First-principles data

Calculations on Rb2CuF5 (space group P4/mmm) with HISS (remark: doubtful) yield a calculated largest spacing between adjacent energy levels near the Fermi level of 4.544 eV. Calculations on substitutional Nb on the Si site (site 3 of 5) in silicon carbide (space group #156) (1 out of 35) with r²SCAN+D3(BJ) yield a calculated largest spacing between adjacent energy levels near the Fermi level of 1.973 eV and a calculated E_LUMO − E_HOMO of 0.000 eV. As measured, undoped SiC (phase not stated) has a band gap of 2.3 eV (298 K, one of two polymorphs). Calculations on Sr₇H₁₂Br₂ (space group #174) with r²SCAN yield a calculated largest spacing between adjacent energy levels near the Fermi level of 4.270 eV and a calculated E_LUMO − E_HOMO of 4.270 eV. With HSE06, we obtain for a neutral S vacancy in hafnium disulfide (space group #227) (24-atom simulation cell) a calculated largest spacing between adjacent energy levels near the Fermi level of 1.679 eV and a calculated E_LUMO − E_HOMO of 0.000 eV. Experimentally, undoped HfS2 (hexagonal) has a band gap of 2.0 eV (indirect). Calculations on Ti₂CeO₆ (space group #162) with HSE06 yield a calculated largest spacing between adjacent energy levels near the Fermi level of 3.433 eV and a calculated E_LUMO − E_HOMO of 3.433 eV. In the lab, Ti2CeO6 (C2/m) shows a band gap of 2.7 eV. With HISS, we obtain for bismuth indate (space group #62) a calculated largest spacing between adjacent energy levels near the Fermi level of 4.371 eV and a calculated E_LUMO − E_HOMO of 4.371 eV. With r²SCAN, we obtain for substitutional Ge on the Ga site (site 4 of 7) in Ga₇P₃As₄ (space group #44) (1 out of 14) a calculated largest spacing between adjacent energy levels near the Fermi level of 0.936 eV and a calculated E_LUMO − E_HOMO of 0.000 eV. With GW (G0W0 from PBEsol), we obtain for a neutral Te interstitial in Zn₄CdTe₅ (space group #8) (30-atom simulation cell) a calculated largest spacing between adjacent energy levels near the Fermi level of 1.452 eV and a calculated E_LUMO − E_HOMO of 1.452 eV. Calculations on substitutional Se on the S site in MoSTe (space group #62) (1 out of 8) with TASK yield a calculated largest spacing between adjacent energy levels near the Fermi level of 1.092 eV and a calculated E_LUMO − E_HOMO of 1.092 eV. Calculations on substitutional Sn on the In site (next to 3 As and 1 P) in Ga₃In₂PAs₄ (space group #8) (1 out of 6) with TASK yield a calculated largest spacing between adjacent energy levels near the Fermi level of 0.965 eV and a calculated E_LUMO − E_HOMO of 0.000 eV. With PBEsol+D3(BJ), we obtain for a neutral Te vacancy (site 6 of 6) in Cd₃BeMg₂Te₆ (space group #156) (48-atom simulation cell) a calculated largest spacing between adjacent energy levels near the Fermi level of 0.597 eV and a calculated E_LUMO − E_HOMO of 0.597 eV. Calculations on SiGe₅N₈ (space group #6) with HSE06 yield a calculated largest spacing between adjacent energy levels near the Fermi level of 4.129 eV and a calculated E_LUMO − E_HOMO of 4.129 eV. Calculations on neutral Cu on the Mg site (6-fold site) in CuCo₃Mg₂O₈ (space group #160) (28-atom simulation cell) with MS0 yield a calculated largest spacing between adjacent energy levels near the Fermi level of 0.604 eV and a calculated E_LUMO − E_HOMO of 0.000 eV. Calculations on AlICl₆ (space group #4) with DD-RSH-CAM yield a calculated largest spacing between adjacent energy levels near the Fermi level of 5.071 eV and a calculated E_LUMO − E_HOMO of 5.071 eV. With HSE06, we obtain for Ni substituting for Al in AlSb (space group F-43m) (1 in 27) (remark: doubtful: the k-mesh, or the interpolation on it, may be too coarse) a calculated largest spacing between adjacent energy levels near the Fermi level of 0.734 eV, a net spin magnetic moment per cell of 3 μ_B and a maximum spin magnetic moment on a single atom of 1.157 μ_B. As measured, undoped AlSb (F-43m) has a band gap of 1.58 eV (indirect). With HSE06, we obtain for Pb substituting for Tl in PdTl2F6 (space group P-3m1) (1 in 6) a calculated largest spacing between adjacent energy levels near the Fermi level of 2.391 eV, a calculated E_LUMO − E_HOMO of 0.218 eV, a net spin magnetic moment per cell of 1 μ_B and a maximum spin magnetic moment on a single atom of 0.234 μ_B. With r²SCAN, we obtain for a neutral O interstitial in Zn₅Cd₂MgO₈ (space group #6) (32-atom simulation cell) a calculated largest spacing between adjacent energy levels near the Fermi level of 0.965 eV and a calculated E_LUMO − E_HOMO of 0.965 eV. With GW (G0W0 from r²SCAN), we obtain for Al₂InScN₄ (space group #156) a calculated largest spacing between adjacent energy levels near the Fermi level of 2.228 eV and a calculated E_LUMO − E_HOMO of 2.228 eV. With RS-DDH, we obtain for substitutional As on the P site (site 1 of 2) in BaGe₇P₁₂ (space group #148) (1 out of 24) a calculated largest spacing between adjacent energy levels near the Fermi level of 1.518 eV and a calculated E_LUMO − E_HOMO of 1.518 eV. When undoped BaGe7P12 (R-3) is measured, the band gap is 1.6 eV (powder, diffuse reflectance). With MS1, we obtain for substitutional Cl on the Te site (next to 3 Be and 1 Zn) in Zn₂HgBe₃Te₆ (space group #156) (1 out of 18) a calculated largest spacing between adjacent energy levels near the Fermi level of 0.700 eV and a calculated E_LUMO − E_HOMO of 0.000 eV. Calculations on substitutional Li on the Zn site in Hf₂ZnCaN₄ (space group #63) (1 out of 4) with r²SCAN+SOC yield a calculated largest spacing between adjacent energy levels near the Fermi level of 1.032 eV and a calculated E_LUMO − E_HOMO of 0.000 eV. Calculations on As substituting for S in Rb3TaS2Se2 (space group Fmm2) (25% As) with HSE06 yield a calculated largest spacing between adjacent energy levels near the Fermi level of 1.502 eV, a calculated E_LUMO − E_HOMO of 0.858 eV, a net spin magnetic moment per cell of 1 μ_B and a maximum spin magnetic moment on a single atom of 0.383 μ_B. With DD-RSH-CAM+SOC, we obtain for PZT 50/50 (space group #8) a calculated largest spacing between adjacent energy levels near the Fermi level of 4.156 eV and a calculated E_LUMO − E_HOMO of 4.156 eV. Calculations on InGa4Al3Se8 (space group P3m1) with DD-RSH-CAM yield a calculated largest spacing between adjacent energy levels near the Fermi level of 2.162 eV and a calculated E_LUMO − E_HOMO of 2.162 eV.